Simulation summary

LAK predicts that PtCo$_3$Ga$_4$ (R3) has a net spin moment of 0.44 Bohr magnetons per atom.
SCAN gives Ta2VO6 (P42/mnm) (+3% biaxial strain in the (001) plane) (remark: not the ground state) a net spin moment of 0.33 Bohr magnetons per atom.
rev-vdW-DF2 predicts that VPtSe3Te (Cm) has a net spin moment of 0.14 Bohr magnetons per atom.
PBEsol gives La$_4$Ni$_3$PtO$_{10}$ (P-1) a net spin moment of 0.16 Bohr magnetons per atom.
HISS gives MnRh$_2$Cu$_6$ (C2/m) a net spin moment of 0.57 Bohr magnetons per atom.
rev-vdW-DF2 gives OsHBr$_2$Cl$_4$ (C2/m) (-3% biaxial strain in the (100) plane) a net spin moment of 0.38 Bohr magnetons per atom.
MVS predicts that Cr$_3$Al$_2$Ga$_2$ (Cmmm) has a net spin moment of 1.31 Bohr magnetons per atom.
LDA gives CrRh$_3$ (Pm-3m) (spins tetrahedral) a net spin moment of 0.00 Bohr magnetons per atom.
PBEsol gives Fe$_3$In$_4$ (C2/m) (at 8 GPa) a net spin moment of 0.00 Bohr magnetons per atom.
LDA gives V$_2$Pt$_2$Se$_7$Te (P3m1) (spins ferromagnetic) a net spin moment of 0.18 Bohr magnetons per atom.
In the lab, FePd3 (Pm-3m) shows a saturation moment per atom of 1.1 μB (magnetic induction). WC predicts that FePd$_3$ (Pmmn) (spins parallel) has a net spin moment of 1.05 Bohr magnetons per atom.
PBEsol+SOC predicts that Cs$_2$MnF$_4$ (I4/mmm) has a net spin moment of 0.71 Bohr magnetons per atom.
LMBJ predicts that Ca$_2$OsBiO$_6$ (R-3) has a net spin moment of 0.30 Bohr magnetons per atom.
WC predicts that GaMnIr2 (P4/mmm) has a net spin moment of 1.00 Bohr magnetons per atom.
r2SCAN predicts that HfMnIrGe (F-43m) (on the lattice of TiMnIrGe) has a net spin moment of 0.00 Bohr magnetons per atom.
HISS predicts that VNi3 (P63/mmc) (on the lattice of VCu3) has a net spin moment of 0.70 Bohr magnetons per atom.